First-principles data

When La3LuSe6 (Pnnm) is measured, the band gap is 1.26 eV (powder, diffuse reflectance). PBE0 predicts that La₃LuSe₆ (Pnnm, no. 58) has a calculated minimum direct energy gap of 1.72 eV.